DFT results

- PtCd5 in No. 187: PET-OMat-S (machine-learned potential) elastic constant C44 10.09 GPa, Poisson's ratio (Hill average) 0.399, longitudinal speed of sound in a polycrystal 2.582 km/s, transverse speed of sound in a polycrystal 1.058 km/s, elastic Debye temperature 129.5 K
- SrCaTe6 in No. 81: r2SCAN+SOC volume 33 Å³/atom
- BaSrAlNbO6 in No. 216: DFT-PBEsol static dielectric constant 27
- NiO in R-3m, -2.25% uniaxial strain along [11-20], other dimensions held: MS0 magnetic moment 0.0 μB/atom
- CuSCO3F3 in No. 148: DFT (LDA) formation energy -1.4 eV/atom
- Zr4SnPN2 in P-6m2: DFT-PBEsol lowest optical phonon at the zone centre (negative if imaginary) 81.76 cm⁻¹, resistivity from phonons at 300 K (in the basal plane) 15.05 μΩ cm, resistivity from phonons at 300 K (along c) 51.93 μΩ cm, electron-phonon coupling constant λ 0.327, electrons' mean free path at 300 K 8.854 nm
- hexagonal Na3P in No. 194: DFT (LDA) computed band gap 0.5 eV
- PtCuAgZn in P4mm: AM05 volume 14 Å³/atom
- Cs3KRb2Au3I3 in Cm: DFT (r2SCAN) mean distance from the I site to its 6 nearest neighbours 3.734 Å
- PtNiGeSi in No. 25: DFT (r2SCAN) density of states within about 0.2 eV of the Fermi level 0.224 states/eV per atom, mean Fermi velocity 6.514 10⁵ m/s
- cubic Mg2Si, (111) in-plane biaxial strain of +2%, no out-of-plane cell relaxation: rSCAN computed smallest direct gap 1.990 eV [measured: unstrained Mg2Si (Fm-3m): smallest direct gap = 2.17 eV (roughly, at 77 K, by reflectivity)]
- MgTaNi2 in P4/mmm: PET-OMAD-S (machine-learned potential) shear modulus (Hill average) 49.58 GPa, Young's modulus (Hill average) 128.4 GPa, elastic constant C11 156.7 GPa, elastic constant C12 114.3 GPa, elastic constant C13 61.37 GPa, elastic constant C33 160.9 GPa
- LiYSe2 in No. 160: SCAN0 computed smallest direct gap 4.293 eV
- WAs2 in No. 12, +2.4% (010) biaxial strain: DFT (r2SCAN) lowest optical phonon at the zone centre (negative if imaginary) 112.5 cm⁻¹
- BaLuO6Br in P312: MACE-MPA-0 (machine-learned potential) formation energy -1.6 eV/atom
- Ni4AlGe3 in No. 229: DFT-PBEsol longitudinal speed of sound in a polycrystal 4.971 km/s, transverse speed of sound in a polycrystal 1.978 km/s, elastic Debye temperature 289.7 K
- ZrTiV2N2 in No. 6: DFT-PBEsol (remark: without LO-TO splitting) highest zone-center phonon 627 cm-1
- Cs2AuAs in No. 63: DFT (r2SCAN) (remark: doubtful) mean electronic relative permittivity 6.343, long-wavelength refractive index (mean over directions) 2.518
- Rb3OI in Pm-3m: DFT-PBEsol computed smallest direct gap 0.539 eV
- IrPt in Pmma, on the lattice of CoPt: HSEsol (remark: without LO-TO splitting) highest zone-center phonon 224 cm-1
- BaRaPb2F8 in No. 123: DFT (r2SCAN) hole mass (harmonic mean over directions) 2.622 m_e, highest zone-centre vibration of the computed cell 325.4 cm⁻¹, energy of mixing from BaRa3F8 and BaPb3F8 in the Pm-3m structure 10.19 meV/atom
- MgZn3S3Se in R3m: HSE06+BSE refractive index at 589 nm with excitons 2.587
- La2RuSe in No. 123: PBEsol+DMFT largest lasting moment of a d shell in the paramagnet 0.227 μB, largest instantaneous moment of a d shell 1.518 μB, mass enhancement of the quasiparticles 1.272
- Co3Pt in Pm-3m: RPA@PBEsol (remark: doubtful: it includes the strain energy of another functional's geometry) formation energy -0.1 eV/atom
- Cd5S4Te in No. 119: DFT-PBEsol formation energy -0.6 eV/atom
- SrCa2In2As4 in No. 12: DFT (r2SCAN) formation energy -1.0 eV/atom
- CaIn2Se4 in No. 97: optB88-vdW formation energy -0.9 eV/atom
- CaCu2SiS4 in No. 121, +1.6% [100] uniaxial strain: hybrid DFT (HSE06) volume 20 Å³/atom
- BaSrH3Cl in No. 12: PET-OMat-S (machine-learned potential) volume 19 Å³/atom
- WSeCl4 in No. 2: DD-r2SCANH computed band gap 3.1 eV
- InGa4P3As2 in No. 160: SevenNet-0+D3(BJ) (machine-learned potential) shear modulus (Hill average) 25.54 GPa, Young's modulus (Hill average) 68.33 GPa, elastic constant C11 105.2 GPa, elastic constant C12 52.09 GPa, elastic constant C13 49.09 GPa, elastic constant C33 121.2 GPa
- Ca4GeP in P4/mmm: DFT (r2SCAN) density of states within about 0.2 eV of the Fermi level 0.395 states/eV per atom, Drude plasma energy (mean over directions) 2.625 eV, Drude plasma energy (in the basal plane) 2.502 eV, Drude plasma energy (along c) 2.855 eV, resistivity times mean free path, ρλ (mean over directions) 30.54 10⁻¹⁶ Ω m², resistivity times mean free path, ρλ (in the basal plane) 33.06 10⁻¹⁶ Ω m²